Calculated properties

SG4 gives Mg5ZnTe6 in P-31m (-1% uniaxial strain along [0001]) a lowest optical phonon at the zone centre (negative if imaginary) of 45.48 cm⁻¹. PBEsol gives cubic ErPPt in F-43m a net magnetic moment of 0.9 μB/atom. r²SCAN gives orthorhombic CaGaPt2Sr in Imm2 (-1.5% biaxial strain in the (010) plane, other dimensions held) (remark: without LO-TO splitting) a highest zone-center phonon frequency of 226 cm-1. HSE12 gives orthorhombic Al3PtRhRu in Amm2 (+1.5% biaxial strain in the (001) plane) a calculated band gap of 0.0 eV. When BN (hexagonal (h-BN), P63/mmc) is measured, the smallest direct gap is 6.45 eV (film, doped, 300 K, photocurrent excitation spectroscopy). GFN1-xTB (tight binding) gives h-BN in P63/mmc (started as P63/mmc) a calculated smallest direct gap of 4.031 eV. r2SCAN+SOC gives tetragonal HfMg2Zn2Zr7 in I4mm (+3% uniaxial strain along [001]) a density of states within about 0.4 eV of the Fermi level of 0.826 states/eV per atom, an energy relative to the unstrained cell of 2.097 meV/atom and a uniaxial stress, positive in tension of 0.939 GPa. r²SCAN predicts that monoclinic CoNiZr2 in P21/m (+0.5% biaxial strain in the (001) plane) has a longest distance from Co to its first shell of neighbours of 2.803 Å and a strain normal to the (001) plane of -0.696 %. vdW-DF3-opt2 gives rhombohedral Ge3Sn in R3m (-0.5% biaxial strain in the (0001) plane) a density of states within about 0.2 eV of the Fermi level of 0.074 states/eV per atom. LDA gives BaCa2Sb2 in P-3m1 a lowest optical phonon at the zone centre (negative if imaginary) of 73.30 cm⁻¹. PBEsol gives monoclinic AlAs2Ga2Sb in Cm a bulk modulus of 63 GPa. HISS gives tetragonal AlRu3Ti4 in P4/mmm a calculated band gap of 0.0 eV. PBEsol predicts that monoclinic Cd2Mg2STe3 in Cm (at 1.5 GPa) (remark: without LO-TO splitting) has a highest zone-center phonon frequency of 316 cm-1. r²SCAN predicts that rhombohedral Al2BGaSb4 in R3m (remark: without LO-TO splitting) has a highest zone-center phonon frequency of 553 cm-1. PET-OMAD-S (machine-learned potential) gives half-Heusler RhScTe a formation energy of -1.1 eV/atom. r²SCAN gives monoclinic C3PbSi3Sn in Pm (-1% biaxial strain in the (001) plane) a lattice constant a of 6.106 Å, a lattice constant b of 3.190 Å, a lattice constant c of 6.482 Å, a density of 5.868 g/cm³, a mean distance to the nearest neighbour of 1.981 Å and a shortest distance from Sn to its first shell of neighbours of 2.233 Å. PET-OMAD-S (machine-learned potential) predicts that tetragonal AgAuPb4 in P4/mmm has a shear modulus (Hill average) of 10.38 GPa, a Young's modulus (Hill average) of 29.04 GPa, a Poisson's ratio (Hill average) of 0.400, a longitudinal speed of sound in a polycrystal of 2.335 km/s, a transverse speed of sound in a polycrystal of 0.954 km/s and an elastic Debye temperature of 106.5 K.